Computed values

cubic ZrC / revPBE+D3 / bulk modulus: 236 GPa; vs experiment: bulk modulus = 214.2 GPa (NaCl type (B1), 298 K, sample density 6.118 g/cm3)
spinel Sn<sub>3</sub>N<sub>4</sub> / DFT-PBE / bulk modulus: 160 GPa; vs experiment: bulk modulus = 149 GPa (γ, spinel, equation of state)
hausmannite (Mn<sub>3</sub>O<sub>4</sub>) / r2SCAN0 / bulk modulus: 155 GPa; vs experiment: bulk modulus = 137.4 GPa
hashemite (BaCrO<sub>4</sub>) / DFT (r2SCAN) / bulk modulus: 55 GPa; vs experiment: bulk modulus = 53 GPa
xenotime TbPO<sub>4</sub> / AM05, under hydrostatic pressure / bulk modulus: 137 GPa
Al (Fm-3m) / OFR2 / bulk modulus: 90 GPa; vs experiment: bulk modulus = 75 GPa (pure, soft)
half-Heusler ErPdBi / AM05 / bulk modulus: 91 GPa
zinc-blende GaSb (F-43m, #216) / r2SCAN+D3 / bulk modulus: 56 GPa; vs experiment: bulk modulus = 57 GPa